DFT results

## full-Heusler AlFe2V
PBE results
remark: without LO-TO splitting
ω_max(Γ): 374 1/cm

## β-Si3N4 [P63/m]
PBEsol results
remark: without LO-TO splitting
ω_max(Γ): 1041 1/cm
experiment: highest zone-centre phonon = 1047 cm⁻¹ (Raman)

## α-cristobalite SiO2 [P41212], +1% uniaxial strain along [001]
Tersoff (force field) results
remark: without LO-TO splitting
ω_max(Γ): 1232 1/cm
experiment: unstrained SiO2 (P41212): highest zone-centre phonon = 1196 cm⁻¹ (powder, infrared spectroscopy)

## WNbMo2 [P2/m]
PBEsol results
remark: without LO-TO splitting
ω_max(Γ): 263 1/cm

## CGe2 [P-3m1]
r2SCAN results
remark: without LO-TO splitting
ω_max(Γ): 656 1/cm

## C2Mg2O3Se3 [C2]
SevenNet-l3i5 (machine-learned potential) results
remark: without LO-TO splitting
ω_max(Γ): 1653 1/cm

## AlN2Sc [P3m1]
PBEsol results
remark: without LO-TO splitting
ω_max(Γ): 662 1/cm

## hcp Ag [P63/mmc], -3% equibiaxial strain in (0001), other strain components zero
SCC-DFTB (tight binding) results
remark: without LO-TO splitting
ω_max(Γ): 111 1/cm

## Al6As6GaN [Cm]
GFN1-xTB (tight binding) results
remark: without LO-TO splitting
ω_max(Γ): 495 1/cm

## AuCl2Na [P4/mmm]
PBE results
remark: without LO-TO splitting
ω_max(Γ): 213 1/cm

## MoOS [F-43m], [001], [110] shear strain component = +3.6%
PET-OMat-S (machine-learned potential) results
remark: without LO-TO splitting
ω_max(Γ): 395 1/cm

## Ba2FeI6 [Fm-3m]
SevenNet-l3i5 (machine-learned potential) results
remark: without LO-TO splitting
ω_max(Γ): 119 1/cm

## MoSiC2 [P3m1], +3% uniaxial strain along [0001]
PBEsol results
remark: without LO-TO splitting
ω_max(Γ): 780 1/cm

## CdCu2O4Sn [P-3m1]
MACE-MPA-0 (machine-learned potential) results
remark: without LO-TO splitting
ω_max(Γ): 642 1/cm

## PbTiO3 [Amm2], on the lattice of BaTiO3
PBEsol results
remark: without LO-TO splitting
ω_max(Γ): 569 1/cm
experiment: unstrained PbTiO3 (tetragonal perovskite, P4mm): highest zone-centre phonon = 626.8 cm⁻¹ (ceramic, 300 K, unpolarised Raman)

## NSc3Sn [Pm-3m]
PET-OMat-S (machine-learned potential) results
remark: without LO-TO splitting
ω_max(Γ): 461 1/cm

## PbPd3Te4 [Pmmm]
MACE-MPA-0 (machine-learned potential) results
remark: doubtful: it relaxed to a cell whose proportions differ from the given one's by over 8%; without LO-TO splitting
ω_max(Γ): 204 1/cm

## CdMg3 [Pm-3m], +0.8% [001] uniaxial strain
PBEsol results
remark: without LO-TO splitting
ω_max(Γ): 253 1/cm

## Na2MgSn [P63/mmc]
MACE-MPA-0 (machine-learned potential) results
remark: without LO-TO splitting
ω_max(Γ): 215 1/cm

## MoN3Ta2 [P3]
MACE-MPA-0 (machine-learned potential) results
remark: without LO-TO splitting
ω_max(Γ): 488 1/cm

## Al2PAs [R3m]
MACE-MPA-0 (machine-learned potential) results
remark: without LO-TO splitting
ω_max(Γ): 396 1/cm

## WZ AsIn
LDA results
remark: without LO-TO splitting
ω_max(Γ): 218 1/cm
experiment: AsIn (P63mc): highest zone-centre phonon = 217.2 cm⁻¹ (nanostructure, 78 K, Raman scattering)

## MoO6Te [P4/mbm]
LDA results
remark: without LO-TO splitting
ω_max(Γ): 997 1/cm

## Si9Sn [I-4]
PBEsol results
remark: without LO-TO splitting
ω_max(Γ): 497 1/cm